DFT (PBE) run on Ag2NiSn (Pm), +1.2% biaxial strain in the (001) plane finished: cell volume per atom = 17.7 Å3/atom
DFT (PBEsol) run on half-Heusler DyPtBi finished: cell volume per atom = 24.7 Å3/atom
DFT (PBE) run on cubic lithia (Fm3̄m), biaxially strained by +0.8% in the (111) plane finished: cell volume per atom = 8.4 Å3/atom; vs experiment: unstrained Li2O (Fm-3m): volume = 8.26 Å³/atom (diffraction)
DFT (PBEsol) run on stannite Cu2CdSnSe4 (I-42m), +2% uniaxial strain along [110] finished: cell volume per atom = 24.2 Å3/atom; vs experiment: unstrained Cu2CdSnSe4 (I-42m): volume = 24.26 Å³/atom (diffraction)
MACE-MPA-0 (machine-learned potential) run on Fe (I4/mmm), -1% biaxial strain in the (001) plane finished: cell volume per atom = 10.2 Å3/atom; vs experiment: unstrained Fe (Im-3m): volume = 11.84 Å³/atom (diffraction)
PET-OMat-S (machine-learned potential) run on monoclinic ordered W₀.₇₅Mo₀.₂₅Si₂ (P2/m), under uniaxial strain of +2.4% in the [001] direction finished: cell volume per atom = 13.9 Å3/atom
DFT (r2SCAN) run on Ru2CoSn (Fm-3m) (remark: doubtful) finished: cell volume per atom = 14.8 Å3/atom
vdW-DF run on tetragonal Ni₄CuSn₅ (P4/m) finished: cell volume per atom = 18.7 Å3/atom